Crystal; Symmetry; Theory; Remark; Calculated energy band gap [eV]; lab value
PrPd2Bi2; P4/nmm, No. 129; DFT (r2SCAN); 4f levels left out; 0.0; -
K2NaGaAs2; Ibam; hybrid DFT (HSE06); -; 1.6; -
NaNO2; Imm2; DFT (PBE); -; 2.5; optical gap 3.22 eV (77 K, optical absorption onset)
K2TeO4; I4/mmm, No. 139; hybrid DFT (HSE06); -; 3.1; -
double perovskite Ba2NiWO6; -; DFT (r2SCAN); -; 3.0; band gap 3.2 eV (powder, UV-visible diffuse reflectance)
half-Heusler LiCaP; F-43m, No. 216; r2SCANh; -; 2.7; -
CsCoF4; P4/mmm; DFT (r2SCAN); -; 1.3; -
PtVO4; I41md, No. 109; DFT (r2SCAN); -; 0.7; -
UNI; P4/nmm, No. 129; hybrid DFT (HSE06); -; 0.8; -
Ca9Al; Cmcm, No. 63; DFT (PBE); -; 0.0; -
Cs3NiO2(O2)2; C2/m, No. 12; r2SCAN+U; -; 0.8; -
portlandite (Ca(OH)2); -; evGW0; -; 8.1; -
Ru3Sn3As4; Im-3m, No. 229; DFT (r2SCAN); -; 0.0; -
corundum-type Co2O3; -; hybrid DFT (HSE06); -; 3.6; Co2O3 (phase not stated): band gap 1.8 eV (approximate value)
NaBF4; P3121, No. 152; TASK; -; 12.4; -
Fe2CrO6; C2, No. 5; r2SCAN+U; -; 1.6; -